First-principles data

When CsPbBr2I (space group #123) (Pmmm order) is calculated with DFT (PBEsol), the computed band gap is 1.17 eV.
When SnSi3 (space group #156) (+0.8% biaxial strain in the (0001) plane) is calculated with HSE06 hybrid DFT, the computed band gap is 0.47 eV.
We ran DFT (PBE) on a sheet of WSe2 (+2% biaxial strain in its plane) and found that its computed band gap is 1.33 eV.
When Mg2SSe (space group P-4m2) (+1% biaxial strain in the (001) plane) is calculated with r2SCAN+rVV10, the computed band gap is 3.44 eV.
When Cs2AgSbCl6 (cesium silver antimony chloride) (space group #123) (P4/mmm order with 33% unlike pairs) is calculated with HSE06 hybrid DFT (remark: doubtful: the run may have ended in a false, metastable or unconverged electronic or spin state), the computed band gap is 0.22 eV.
When In2GaAlP4 (space group #160) (at 3 GPa) is calculated with DFT (PBEsol), the computed band gap is 0.94 eV. In the lab, Al0.25Ga0.25In0.5P (alloy, F-43m) at ambient pressure shows a band gap of 2.25 eV (disordered alloy, at direct-indirect crossover composition).
When NiCdSn8 (space group C222) is calculated with DFT-LDA, the computed band gap is 0.00 eV.
When Pd2InGe (space group #31) is calculated with MS2, the computed band gap is 0.00 eV.
We ran WC on Sb (space group Pm-3m) (started as Pm-3m) and found that its computed band gap is 0.00 eV. In experiments on Sb (amorphous), the band gap is 0.1 eV.
When SiO2 (silicon dioxide) (space group #180) (+1% uniaxial strain along [0001]) is calculated with DFT (PBEsol), the computed band gap is 5.53 eV. Experimentally, unstrained SiO2 (α-quartz, P3121) has a band gap of 8.9 eV.
We ran DFT (PBEsol) on Pd3In2PCl (space group R3m) and found that its computed band gap is 0.00 eV.
We ran GW (G0W0@PBE) on ScAlN2 (space group #156) (at 6 GPa) and found that its computed band gap is 4.15 eV.
When Y2ScBN4 (space group #8) (on the lattice of Y2AlBN4) is calculated with DFT (PBE), the computed band gap is 1.67 eV.
We ran DFT-LDA on GaAlN2 (space group #10) and found that its computed band gap is 1.61 eV.
When CrNbO4 (chromium niobate) (space group #65) (spins alternating (001) planes) is calculated with DFT (PBE) (remark: doubtful: the gap is so narrow that the bands may be crossed or inverted), the computed band gap is 0.04 eV. When CrNbO4 (alloy, P42/mnm) is measured, the band gap is 2.39 eV (UV-vis diffuse reflectance).
When Pb2ZrHfO6 (space group #8) is calculated with GW (G0W0@PBE), the computed band gap is 3.52 eV.
When SnSiC2 (space group #160) is calculated with DFT (PBEsol), the computed band gap is 0.87 eV.
When Y2GeSiO7 (space group #8) (-1% uniaxial strain along [001]) is calculated with WC, the computed band gap is 4.46 eV.
When tetragonal PTO (+2.4% biaxial strain in the (100) plane) is calculated with DFT-LDA, the computed band gap is 1.94 eV.
When RhPt2 (space group #164) (+0.75% biaxial strain in the (0001) plane) is calculated with revPBE, the computed band gap is 0.00 eV.
We ran PBE0@PBE on LaLuO3 (lanthanum lutetium oxide) (space group #11) and found that its computed band gap is 6.70 eV. Measurements on LaLuO3 (perovskite, Pnma) find an optical gap of 5.6 eV.
When Zr2Ti2NbN5 (space group #71) (at 8 GPa) is calculated with DFT (PBEsol), the computed band gap is 0.00 eV.
When InGaPSb (space group #25) (+1% biaxial strain in the (001) plane) is calculated with B3PW91 (remark: doubtful: the run may have ended in a false, metastable or unconverged electronic or spin state), the computed band gap is 0.27 eV.
When CoRhPt2Cu2 (space group Pmm2) (on the lattice of CoRhNi2Cu2) is calculated with DFT (PBE), the computed band gap is 0.00 eV.
We ran HSE06 hybrid DFT on rock salt germanium monotelluride and found that its computed band gap is 0.34 eV. When GeTe (amorphous) is measured, the optical gap is 0.5 eV (300 K, photon energy where absorption coefficient is 100 cm-1, optical absorption).
When BaSrZr2O6 (space group #123) is calculated with DFT (PBEsol), the computed band gap is 3.21 eV.
We ran DFT (PBEsol) on ScMnCo (space group Imma) (+2.25% shear strain between [010] and [001]) (remark: not the ground state) and found that its computed band gap is 0.00 eV.
We ran LDA (VWN) on SnO (stannous oxide) (space group #31) (-3% biaxial strain in the (010) plane) and found that its computed band gap is 1.34 eV. In experiments on unstrained SnO (P4/nmm), the band gap is 0.7 eV (indirect, approximate).
We ran GFN1-xTB (tight binding) on TlTi5S8 (space group #12) (-2.4% biaxial strain in the (001) plane) and found that its computed band gap is 0.00 eV.
We ran WC on a sheet of Bi2Sb2SeTe5 (+1.5% uniaxial strain along a shortest lattice vector) and found that its computed band gap is 0.61 eV.
When TaNb2N3 (space group #63) (Cmcm order with 44% unlike pairs) is calculated with DFT (PBE), the computed band gap is 0.00 eV.
We ran LAK on MgZnO2 (space group #156) and found that its computed band gap is 2.03 eV. As measured, Mg0.5Zn0.5O (alloy) has a band gap of 4.5 eV (film, metastable solid solution).